Simulation summary

tetragonal MgSn₃O₄ (magnesium tin oxide) (P4/mmm) by DFT (PBEsol) (remark: doubtful: it includes the strain energy of another functional's geometry) -> formation energy -1.4 eV/atom
monoclinic Zr₄VCr₂N₇ (zirconium vanadium chromium nitride) (C2/m), in the unit cell of Nb₄VCr₂N₇ by r2SCAN meta-GGA -> theoretical band gap 0.0 eV
cubic W₆PtAl intermetallic (Pm3̄), biaxially strained by +0.5% in the (001) plane by DFT (PBE) -> density 17.25 g/cm³, mean distance to the nearest neighbour 2.563 Å, shortest distance from W to its first shell of neighbours 2.471 Å, longest distance from W to its first shell of neighbours 3.087 Å, strain normal to the (001) plane -0.243 %
ZrMoN2 (Pmma) by DFT (PBEsol) -> density 8.230 g/cm³, mean distance to the nearest neighbour 2.203 Å
monoclinic ordered In₀.₅Al₀.₅Sb₀.₂₅As₀.₇₅ (Pm) by HSE06@PBE -> theoretical band gap 1.1 eV
trigonal AgInAu₂Sn intermetallic (P3m1), at a pressure of 6 GPa by DFT (PBE) -> change in volume -7.144 %
rhombohedral PbCdTe₂ (lead cadmium telluride) (R3̄m), biaxially strained by -0.5% in the (112̄0) plane by DFT (PBEsol) -> volume 30 Å³/atom
monoclinic ordered CdS₀.₂₅Se₀.₅Te₀.₂₅ (Cm) by Stillinger-Weber (force field) (remark: without LO-TO splitting) -> highest zone-center phonon 356 cm-1
Pt2Ni2GeSi3 (Pm), +1.5% uniaxial strain along [100] by PET-OMat-S (machine-learned potential) -> energy relative to the unstrained cell 1.034 meV/atom, uniaxial stress, positive in tension 1.592 GPa
hexagonal Nb₂VN₃ (niobium vanadium nitride) (P6̄m2) by rSCAN -> density of states within about 0.4 eV of the Fermi level 0.165 states/eV per atom
Sr2MnO4 (I4/mmm) by DFT-LDA -> volume 12 Å³/atom [lab value: volume 12.80 Å³/atom (diffraction)]
monoclinic GaAlO₃ (gallium aluminum oxide) (Cm), biaxially strained by -0.8% in the (001) plane by HSE06@PBE -> theoretical band gap 4.8 eV [lab value: GaAlO3 (alloy, R-3c): band gap 6.45 eV (film, XPS energy-loss onset)]